Calculated properties

SnPbNb6 (Pm-3), neutral lead-on-niobium antisite defect (Pb(Nb)), 32-atom cell, from the pure elements by PET-OMat-S (machine-learned potential) => formation energy 1.37 eV
YGa2 (P6/mmm), (11-20) surface, 6.3 Å film by PBEsol => work function φ 4.24 eV
AlGa3N4 (Pm-3m) by PBEsol (remark: doubtful) => ε_∞ (isotropic average) 7.270, zero-frequency electronic refractive index (directional average) 2.696
TaSiC2 (P3m1) by PBEsol => unit-cell parameter a 3.214 Å, c-axis lattice parameter 16.32 Å
HfZr (P-6m2) by PBE => electronic DOS in a window of about ±0.4 eV centered on the Fermi energy 1.009 states/eV per atom
ordered Mo0.5W0.5O3 (P4/mmm) by PBE => unit-cell parameter a 5.400 Å, c-axis lattice parameter 3.818 Å
TiSiN2O (Cc) by PBEsol => unit-cell parameter a 9.543 Å, unit cell dimension b 5.806 Å, c-axis lattice parameter 5.086 Å, mass density 2.828 g/cm^3, average nearest-neighbor distance ⟨d_NN⟩ 1.710 Å, lattice parameter β (conventional cell) 90.10 deg
ordered YTa0.5Nb0.5O4 (P1) by PBEsol => average electron effective mass 1.44 m₀
molybdenum(IV) sulfide, bismuth substitutional on molybdenum (Bi(Mo)) in a sheet, 1 in 12 by PET-OMat-S (machine-learned potential) => energy of substitution 5.34 eV
AuCuIn2 (P-3m1), (10-10) surface, 14.6 Å film by PBEsol => average nearest-neighbor distance ⟨d_NN⟩ 2.620 Å, slab thickness d between the centres of the outermost atoms 12.77 Å, shortest interatomic contact 2.557 Å
ordered In0.25Ga0.25Al0.5N (I-4), neutral vacancy on the gallium sublattice (V(Ga)), 40-atom cell, from the pure elements by r²SCAN+D3(BJ) => formation energy 7.52 eV
In3GaTe4 (I-42m), (100) surface, 12.4 Å film by PBE => IP 4.92 eV
Cs4PCl (Pmc21), neutral Cl vacancy, 24-atom cell, from the pure elements by PET-OMat-S (machine-learned potential) => formation energy 4.36 eV
4H-carborundum (P6_3mc), (10-10) surface plane, 5.4 Å film, hydrogen-capped by AM05 => electron affinity χ 1.92 eV
B2NP (P3m1), (11-20) surface plane, 5.8 Å film by PBE => electron affinity χ 4.41 eV
ordered Mg2Ge0.5Si0.5O4 (Ima2), silver substitutional on magnesium (Ag(Mg)) (site 1 of 4), 1 in 8 by LDA (remark: doubtful) => net spin magnetic moment per cell 0.998 μ_B
Ge7Si5 (Cm) by PBE0 => calculated largest E_g near the Fermi energy 1.632 eV, calculated highest occupied to lowest unoccupied eigenvalue gap 1.632 eV
titania (Pnma), (001) surface plane, 13.5 Å film by PBE => electron affinity χ 3.98 eV [measured: TiO2 (phase not stated): electron affinity 3.9 eV]
GaAlAsSb (P3m1) by PET-OMat-S (machine-learned potential) (remark: without LO-TO splitting) => highest phonon wavenumber at q = 0 (without LO–TO splitting) 312 cm⁻¹
titanium monosilicide (Cmmm), (010) surface plane, 10.3 Å film by PBEsol => average nearest-neighbor distance ⟨d_NN⟩ 2.622 Å, slab thickness d between the centres of the outermost atoms 8.306 Å, shortest interatomic contact 2.621 Å
AgCuIn4 (I422), (100) surface, 10.3 Å film by vdW-DF-cx => electronic DOS in a window of about ±0.2 eV centered on the Fermi energy 0.490 states/eV per atom
SnMo2TaSe4S4 (P3m1) by PBE (remark: doubtful: it includes the strain energy of another functional's geometry) => alloy formation enthalpy from the P-6m2 parent compounds TaMo2SnS8 and TaMo2SnSe8 3.521 meV per atom
NbO (Pm-3m) by PBEsol => volume per atom 12.3 A^3/atom [measured: volume 12.44 Å³/atom (diffraction)]
GeSiO4 (P21), (100) surface, 13.2 Å film by RPBE => calculated E_gap 1.39 eV
PbZrS3 (Pnma), (010) surface, 7.4 Å film by LDA => IP 6.13 eV
Sn2SSe (Pmc21), sheet, 2 layers by LDA (remark: doubtful) => IP 4.65 eV
pilsenite (Bi4Te3), (11-20) surface plane, 6.7 Å film by PBE+D3(BJ) => work function φ 4.41 eV
Cd6Te5Se (P31m), (10-10) surface plane, 20.8 Å film by SCAN => IP 5.56 eV
ReSSe (P-1), ultrathin sheet, 2 layers by rev-vdW-DF2 => electron affinity χ 4.17 eV
ordered WSe1.5Te0.5 (P-3m1), neutral tellurium-on-tungsten antisite defect (Te(W)) (next to 6 Se), 36-atom cell, from the pure elements by PET-MAD-S 1.6 (machine-learned potential) (remark: doubtful: it includes the strain energy of another functional's geometry) => formation energy 4.83 eV
ordered Ge1.5SnSi0.5N4 (Pm) by PET-OMat-S+D3(BJ) (machine-learned potential) => volume per atom 13.3 A^3/atom
ordered In0.625Ga0.125Al0.25P0.75As0.25 (Cm) by PBE => direction-averaged hole mass m_h (harmonic mean) 0.138 m₀, alloy formation enthalpy from the R3m parent compounds Ga3AlP3As and In3AlP3As 9.182 meV per atom